Calculated properties

At the r²SCAN level, famatinite Cu₃SbS₄ (space group I4̄2m) (-0.75% biaxial strain in the (001) plane) shows an a-axis length of 5.331 Å, a cell parameter along the c axis of 10.84 Å, a ρ_calc of 4.749 g/cm³, a mean nearest-neighbour (NN) spacing of 2.303 Å, a min. S–1NN distance of 2.283 Å and a largest S–ligand distance in the first coordination shell of 2.434 Å. In the lab, unstrained Cu3SbS4 (I-42m) shows a = 5.382, c = 10.759 Å (powder X-ray diffraction). In the lab, unstrained Cu3SbS4 (famatinite, I-42m) shows a density of 4.635 g/cm³ (300 K).